First-principles data

Crystal  Symmetry  System  Functional  Result  measured
TaNbCTe2  C2/m  -  BEEF-vdW  ΔEf -0.49 eV per atom  -
Lu2SiO5  I41/amd  on the lattice of Sc2SiO5  HISS+SOC  calculated lowest direct band-gap energy E_dir 5.510 eV  unstrained Lu2SiO5 (C2/c): optical gap = 6.6 eV (8 K)
Rb2MgI3Cl  Immm  -  DFT-PBEsol  θD^el 128.0 K  -
KO8  F222  -  DFT-r2SCAN  electronic density of states near the Fermi level (within about 0.2 eV) 0.379 states/eV per atom  -